Crystal, Space group, System, measured, Theory, Remark, Result
Ga₂TeSe, "R3m, #160", (0001)-plane biaxial strain: +1.5%, -, SevenNet-l3i5+D3(BJ) (machine-learned potential), -, volume 28.2 Å³ per atom
RuNiCu, "P4mm, #99", -, -, vdW-DF-cx, doubtful: it includes the strain energy of another functional's geometry, formation energy 0.23 eV per atom
MgSiO3, Ibam, -, MgSiO3 (Pbca): volume = 10.40 Å³/atom (diffraction), PET-OMat-S (machine-learned potential), -, volume 14.4 Å³ per atom
Pt7Pd, Fm-3m, -, -, EAM (force field), -, lowest optical phonon at the zone centre (negative if imaginary) 69.73 cm⁻¹
ZrSc₂Pt₃Pd₃In₃, "Imm2, #44", (100)-plane biaxial strain: -2%, -, HISS, -, "density of states within about 0.4 eV of the Fermi level 0.376 states/eV per atom; energy relative to the unstrained cell 11.41 meV/atom; mean in-plane stress, positive in tension -5.495 GPa"
Zr₂ZnC, "P6₃/mmc, #194", -, -, PBEsol, -, lowest optical phonon at the zone centre (negative if imaginary) 27.10 cm⁻¹
ScGa₃N₃As, "P3m1, #156", -, -, LDA, doubtful: it includes the strain energy of another functional's geometry, formation energy -0.85 eV per atom
BeZnSnPbSb₄, "I4̄, #82", -, -, PET-OMat-S (machine-learned potential), without LO-TO splitting, highest zone-center phonon 464 cm⁻¹
Sr₂ZnO₃, "Pnma, #62", (100)-plane biaxial strain: +1%, -, PBEsol, -, static dielectric constant 14.8
Zr₂Pd₂LiAg, "Amm2, #38", -, -, r2SCAN, without LO-TO splitting, highest zone-center phonon 451 cm⁻¹
Hf₂TiMnAl₃, "P6mm, #183", uniaxial strain ε = -1% along [112̄0], -, MACE-MPA-0 (machine-learned potential), -, "energy relative to the unstrained cell 0.813 meV/atom; uniaxial stress, positive in tension -1.537 GPa"
Cd₃N, "P6̄m2, #187", -, -, r2SCAN-L, -, volume 18.4 Å³ per atom
Ta₂AlC MAX phase, "P6₃/mmc, #194", (101̄0)-plane biaxial strain: +2.4%, -, r2SCAN, without LO-TO splitting, highest zone-center phonon 674 cm⁻¹
PbMg5Se6, C2/m, -, -, r2SCAN, -, volume 22.1 Å³ per atom
NiAlGe, F-43m, -, -, SevenNet-l3i5 (machine-learned potential), -, lowest optical phonon at the zone centre (negative if imaginary) 195.3 cm⁻¹
Pd₆Cu₂AuZn₃, "Cmmm, #65", -, -, PBEsol, doubtful, energy of mixing from Pd2AuZn and Pd2CuZn in the P4/mmm structure 18.61 meV/atom
Ti₃S₃Se₂Te, "R3, #146", -, -, r2SCAN+D3(BJ), -, formation energy -1.37 eV per atom
Ti2ZnN, P63/mmc, +1% biaxial strain in the (0001) plane, -, PBEsol, -, lowest optical phonon at the zone centre (negative if imaginary) 84.27 cm⁻¹
V₄AuC₂S, "P6̄m2, #187", -, -, WC, -, computed band gap 0.00 eV
Ga₂InB₂P₅, "Cm, #8", -, -, HSE06, -, computed band gap 0.87 eV
In₄Te₃, "R3̄m, #166", at the lattice parameters of Bi₄Te₃, -, mTASK, -, density of states within about 0.2 eV of the Fermi level 0.393 states/eV per atom
Pd5SiP, P4/mmm, -, -, HSE12, -, density of states within about 0.2 eV of the Fermi level 0.315 states/eV per atom
chalcopyrite-type ZnSiP₂, -, uniaxial strain ε = -1% along [110], -, r2SCAN, -, "energy relative to the unstrained cell 0.901 meV/atom; uniaxial stress, positive in tension -1.536 GPa"
Hf₃TaNb₂Au₂, "I4mm, #107", -, -, LDA, doubtful: it includes the strain energy of another functional's geometry, energy of mixing from Ta2NbAu and Hf2NbAu in the P4/mmm structure -4.668 meV/atom
Ga₃Al₂Sb₅, "Imm2, #44", -, -, PBEsol, without LO-TO splitting, highest zone-center phonon 315 cm⁻¹
wurtzite BeO, "P6₃mc, #186", (101̄0)-plane biaxial strain: +1%, "unstrained BeO (wurtzite, P63mc): electronic permittivity = 2.95, refractive index = 1.73 (at 589 nm, 293 K)", PBEsol, -, lowest optical phonon at the zone centre (negative if imaginary) 319.4 cm⁻¹; mean electronic relative permittivity 3.130; long-wavelength refractive index (mean over directions) 1.769
ScMn3Pb2, P-3m1, -, -, MACE-MPA-0 (machine-learned potential), not the ground state, formation energy 0.18 eV per atom
Sn₂GeSi₅, "P3m1, #156", -, -, LAK, -, computed smallest direct gap 0.234 eV
SrSnO3, R-3c, -, SrSnO3 (Pnma): volume = 13.13 Å³/atom (diffraction), TPSS, -, volume 13.6 Å³ per atom
Na2NiZnO4, P2/m, -1.2% uniaxial strain along [100], -, HISS, -, volume 9.8 Å³ per atom
VGe, "P2₁3, #198", -, -, LDA, doubtful: it includes the strain energy of another functional's geometry, formation energy -0.32 eV per atom
In₂GaAlN₄, "P3m1, #156", -, -, PET-OMAD-S (machine-learned potential), -, formation energy -0.44 eV per atom